Calculated properties

| crystal | symmetry | case | method | remark | result | experiment |
|---|---|---|---|---|---|---|
| PtTe2 (platinum ditelluride) | - | two-dimensional (2D) nanosheet | WC | - | theoretical band gap 0.7 eV | - |
| Hf3GeO8 | Cmmm | - | PBE | - | theoretical smallest direct gap 2.525 eV | - |
| SnCuPd2 | P-6m2 | - | PW91 | - | density of states within about 0.2 eV of the Fermi level 0.403 states/eV per atom; mean Fermi velocity 6.329 10⁵ m/s | - |
| Co2Fe3 | Fmmm | - | EAM (force field) | - | bulk modulus 181 GPa | - |
| Zn3GeSSe2Te | Pm | - | optB86b-vdW | - | energy of formation -0.5 eV/atom | - |
| RhRu3 | P-6m2 | - | PBE | without LO-TO splitting | top optical phonon 256 cm-1 | - |
| Ba2TiSnO6 | Fm-3m | - | PBEsol | - | theoretical band gap 2.7 eV | - |
| ZnRb4PAs | R3m | - | r2SCAN | - | volume 40 Å³/atom | - |
| ScN (scandium nitride) | P63/mmc | starting model isostructural with NiAs | PBEsol | - | energy relative to the rocksalt structure 351.7 meV/atom | - |
| SnInNi | Amm2 | - | PET-OMat-S (machine-learned potential) | without LO-TO splitting | top optical phonon 157 cm-1 | - |
| Zn2PBr | P3m1 | - | LDA | - | volume 22 Å³/atom | - |
| V2WCN2 | Pm | on the lattice of Ta2WCN2 | SCAN | - | density of states within about 0.2 eV of the Fermi level 0.324 states/eV per atom | - |
| NbCrN | P4/nmm | -1% biaxial strain in the (001) plane | PET-MAD-S 1.6 (machine-learned potential) | - | energy relative to the unstrained cell 5.116 meV/atom; mean in-plane stress, positive in tension -7.475 GPa | - |
| Ge5Si | P3m1 | - | PBE0 | - | theoretical band gap 1.6 eV | - |
| WTaSe2Te2 | P-6m2 | +1.5% biaxial strain parallel to (0001) | PBE+D3(BJ) | - | strain normal to the (0001) plane -1.413 % | - |
| CdMg7 | P-6m2 | - | PBEsol | doubtful | density of states within about 0.2 eV of the Fermi level 0.324 states/eV per atom | - |
| La2TiBiO6 | P4/mmm | - | r2SCAN | - | net moment 0.1 μB/atom | - |
| V2TiTaO8 | Cm | (001) biaxial strain, ε_∥ = -3%, ε_⊥ = 0 | PBEsol0 | - | net moment 0.2 μB/atom | - |
| KHgI3 (potassium triiodomercurate) | Pm-3m | - | PET-OMAD-S (machine-learned potential) | - | volume 41 Å³/atom | KHgI3 (Pna21): volume = 46.80 Å³/atom (diffraction) |
| CrPbTe3 | - | two-dimensional (2D) nanosheet | PBEsol | - | net moment 0.6 μB/atom | - |
| Sr2MnWO6 | Fm-3m | on the lattice of Sr2CuWO6 | AM05 | - | density of states within about 0.2 eV of the Fermi level 0.287 states/eV per atom; spin polarisation near the Fermi level 27.11 %; largest spin moment on one atom 3.927 μB | unstrained Sr2MnWO6 (P21/c): ordered moment = 4.54 μB (for Mn, 2.4 K, neutron powder diffraction) |
| NiCo2PtSi8 | C2/m | - | PBEsol | - | density of states within about 0.4 eV of the Fermi level 0.209 states/eV per atom | - |
| MoW2HfN4 | P-3m1 | (10-10) biaxial strain, ε_∥ = +3%, ε_⊥ = 0 | PBE | - | theoretical band gap 0.0 eV | - |
| W (tungsten) | - | - | PBE | - | bulk modulus 304 GPa | bulk modulus = 308 GPa (bcc) |
| bcc iron | - | - | LAK | - | bulk modulus 156 GPa | bulk modulus = 169.8 GPa (293 K, soft) |
| HfZrO4 (HZO) | I41md | - | PBEsol | - | density 8.441 g/cm³; mean distance to the nearest neighbour 2.059 Å; lattice constant a 7.134 Å; lattice constant c 10.32 Å | - |
| Li2WO4 (lithium tungstate) | Fd-3m | - | r2SCAN | doubtful: it includes the strain energy of another functional's geometry | energy of formation -2.4 eV/atom | Li2WO4 (R-3): formation enthalpy = -1603 kJ/mol |
| PbIn2HgMg2 | Pm | (010) biaxial strain, ε_∥ = -3%, ε_⊥ = 0 | PBEsol | - | density of states within about 0.4 eV of the Fermi level 0.389 states/eV per atom; mean in-plane stress, positive in tension -3.648 GPa | - |
| BaSrTi2O6 (BST50) | Cm | +3% biaxial strain parallel to (001) | PBEsol | - | longest distance from O to its first shell of neighbours 2.213 Å; strain normal to the (001) plane -2.211 % | - |
| SnZnSc2O6 | P-6m2 | - | MACE-MPA-0+D3(BJ) (machine-learned potential) | without LO-TO splitting | top optical phonon 653 cm-1 | - |
| CdZn7S8 | P3m1 | +3.6% shear strain between [0001] and [1-100] | HSE06@PBE | - | theoretical band gap 2.6 eV | - |
| ZnMgRb2F6 | P4/mmm | -0.75% biaxial strain parallel to (001) | PBEsol | doubtful | hole mass (harmonic mean over directions) 1.146 m_e | - |